[PBE+D3] Heusler Mn2VGa (space group Fm-3m): magnetic moment = 0.49 μB/atom [measured: saturation moment per atom 0.47 μB (L21, at 4.2 or 5 K)]
[r2SCAN0] TlBiS2 (thallium bismuth disulfide) (space group R-3m), geometry: r2SCAN-rVV10: calculated band gap = 1.57 eV [measured: band gap 0.4 eV]
[DFT (PBE)] skutterudite CoAs3 (space group Im-3): volume = 17.6 Å³/atom [measured: volume 17.20 Å³/atom (diffraction)]
[DFT (PBEsol)] rock salt manganese monoxide (space group Fm-3m): formation energy = -1.20 eV/atom [measured: formation enthalpy -385.2 kJ/mol (powder, tabulated thermochemical value)]
[r2SCANh] monoclinic dibarium titanate: volume = 17.7 Å³/atom [measured: volume 17.61 Å³/atom (diffraction)]
[revPBE+D3] Sr2Co2O5 (space group Ima2): formation energy = -1.79 eV/atom
[PET-OMat (a learned potential that was trained on PBE), at its own relaxed structure and not DFT's] β-tripotassium hexafluoroaluminate: formation energy = -3.16 eV/atom [measured: K3AlF6 (tetragonal, I41/a): formation enthalpy -3326.3 kJ/mol (298 K)]
[vdW-DF3-opt2] L12 Pt3Cr (space group Pm-3m): magnetic moment = 0.67 μB/atom [measured: net moment 0.63 μB/atom (from the magnetisation, on an annealed alloy)]
[AM05] P2Se5 (space group P21/c): lattice constant a = 7.074 Å, lattice constant b = 22.320 Å, lattice constant c = 6.012 Å, cell angle β = 114.15 degrees
[HSEsol] Cu3Au-type Au3Pd: volume = 16.3 Å³/atom
[vdW-DF3-opt2] CsCl-type PtSc: formation energy = -1.26 eV/atom [measured: formation enthalpy -209.6 kJ/mol, or -1.086 eV/atom]
[revPBE+D3] AgHf (space group P4/nmm): volume = 18.8 Å³/atom
[r2SCAN with independent particles and G0W0's gap, at long wavelengths] Sr(NO3)2 (strontium dinitrate) (space group Pa-3), geometry optimized with r2SCAN: refractive index = 1.56, birefringence = 0.000 [measured: refractive index 1.5878 (cubic, at 589 nm)]
[DFT (PBEsol)] K2WO4 (space group C2/m): calculated band gap = 4.57 eV
[BLYP, Reuss's bound, as under hydrostatic pressure] strontianite (SrCO3) (space group Pnma): bulk modulus = 52 GPa [measured: bulk modulus 58 GPa (strontianite, diamond-anvil direct volume measurement)]
[r2SCAN-L] antifluorite dipotassium selenide: lattice constant a = 7.633 Å [measured: a = 7.675 Å (C1)]
[DFT (r2SCAN)] Na2SO3 (space group P-3): lattice constant a = 5.450 Å, lattice constant c = 6.051 Å [measured: a = 5.451, c = 6.152 Å (hexagonal)]
[BEEF-vdW] Ba2NiWO6 (barium nickel tungstate) (space group Fm-3m): longitudinal speed of sound = 5.28 km/s, transverse speed of sound = 2.93 km/s, Debye temperature = 405 K
[rev-vdW-DF2] elpasolite caesium silver bismuth chloride: calculated band gap = 1.72 eV [measured: band gap 2.77 eV (cubic double perovskite, powder, optical absorption)]
[r2SCAN+rVV10] zircon-type erbium vanadate: volume = 12.8 Å³/atom [measured: volume 13.17 Å³/atom (diffraction)]
[B3LYP] D024 Pd3Ti (space group P63/mmc): lattice constant a = 5.583 Å, lattice constant c = 9.104 Å [measured: a = 5.489, c = 8.964 Å]
[DFT (LDA)] Ga4Mn (space group Im-3m): volume = 16.2 Å³/atom
[HSE06+D3] CrF3 (chromium trifluoride) (space group R-3c) (remark: D3 may have made this false): volume = 11.9 Å³/atom
[DFT (r2SCAN)] MnPS3 (manganese thiophosphate) (space group C2/m): lattice constant b = 10.504 Å, lattice constant c = 7.030 Å, cell angle β = 106.47 degrees [measured: a = 6.077, b = 10.524, c = 6.796 Å (on the paper's own axes)]